Computed values

| compound | symmetry | case | expt. | functional | calculated minimum direct energy gap [eV] |
|---|---|---|---|---|---|
| MgSnS2 | P4/nmm | at 2 GPa | - | r2SCAN+rVV10 | 1.457 |
| ScNbO4 | P-4m2 | - | ScNbO4 (monoclinic wolframite-type, P2/c): band gap 4.8 eV (powder, UV-vis diffuse reflectance) | LDA | 2.161 |
| wurtzite BeSe | - | - | BeSe (zincblende, F-43m): smallest direct gap 5.5 eV (direct gap at zone centre) | PBE | 4.041 |
| AlO$_4$RbSi | P6$_3$ | - | - | HSE06@PBE | 6.282 |
| Al$_4$GaN$_6$Y | P3m1 | - | - | HSE06@PBE | 3.889 |
| Cl$_3$I$_3$PbTi | - | two-dimensional structure, in-plane ε$_{xx}$ = ε$_{yy}$ = -1.6% | - | PW91 | 1.223 |
| CdPb$_4$Se$_5$ | I4/mmm | - | - | PBEsol | 0.430 |
| Pb7S2Se5 | R-3m | - | - | HSE06 | 0.894 |